tetragonal potassium hydrogen fluoride / PBE (remark: without LO-TO splitting) / highest-frequency Γ mode without LO–TO splitting: 1419 cm-1; vs experimental value: highest zone-centre phonon = 1450 cm⁻¹ (infrared absorption between 90 and 293 K)